Computed values

Ga3N2Sb in P3m1 was studied in GGA-PBEsol, where its ρ_calc equals 6.214 g cm⁻³, its average nearest-neighbor distance equals 2.078 angstrom, its unit-cell parameter a equals 3.161 angstrom, its c equals 11.09 angstrom and its average of the 4 shortest interatomic distances from the N site equals 1.949 angstrom.

Experimentally, unstrained Sn (α-Sn, Fd-3m) has a density of 5765 kg/m³, or 5.765 g/cm³ (274 K). Within GGA-PBEsol, diamond cubic elemental tin (-0.8% uniaxial strain along [001]) is found to have a ρ_calc of 5.697 g cm⁻³, an average nearest-neighbor distance of 2.822 angstrom, a shortest bond length from Sn to its first coordination sphere of 2.822 angstrom, a longest Sn–X distance (X = first-shell neighbor) of 2.822 angstrom and an average Poisson strain of 0.276 %.

Measurements on BAs (F-43m) find a density of 5.22 g/cm³. Within rev-vdW-DF2, boron monoarsenide (BAs) in No. 156 is found to have a ρ_calc of 3.889 g cm⁻³, an average nearest-neighbor distance of 1.956 angstrom, a unit-cell parameter a of 3.388 angstrom, a c of 7.364 angstrom and an average of the 3 shortest interatomic distances from the As site of 1.956 angstrom.

Within r²SCAN, ordered CdTe0.5S0.5 in No. 123 is found to have a ρ_calc of 6.516 g cm⁻³, an average nearest-neighbor distance of 2.897 angstrom, a unit-cell parameter a of 4.112 angstrom, a c of 5.794 angstrom and an average of the 6 shortest interatomic distances from the Cd site of 2.904 angstrom.

ordered KBa1.5Sr1.5 in No. 160 was studied in GGA-PBE, where its ρ_calc equals 2.493 g cm⁻³, its average nearest-neighbor distance equals 4.306 angstrom, its unit-cell parameter a equals 7.079 angstrom, its c equals 34.67 angstrom and its average of the 8 shortest interatomic distances from the K site equals 4.335 angstrom.

Within GGA-PBE, TaGa2 in No. 191 is found to have a ρ_calc of 10.82 g cm⁻³, an average nearest-neighbor distance of 2.665 angstrom, a unit-cell parameter a of 4.546 angstrom, a c of 2.746 angstrom and an average of the 3 shortest interatomic distances from the Ga site of 2.625 angstrom.

When NbRh (P4/mmm) is measured, a = 2.842, c = 3.809 Å (diffraction). Within GGA-PBE, NbRh in No. 123 is found to have a ρ_calc of 10.24 g cm⁻³, an average nearest-neighbor distance of 2.801 angstrom, a unit-cell parameter a of 2.864 angstrom, a c of 3.870 angstrom and an average of the 14 shortest interatomic distances from the Rh site of 2.972 angstrom.

In the lab, Ti (Im-3m) shows a density of 4.32 g/cm³ (β, high-temperature phase, measurement temperature unclear) and a = 3.307 Å (β (bcc), above 900 °C). beta-titanium was studied in GGA-PBE, where its ρ_calc equals 4.603 g cm⁻³, its average nearest-neighbor distance equals 2.820 angstrom, its unit-cell parameter a equals 3.256 angstrom and its shortest interatomic distance involving Ti equals 2.820 angstrom.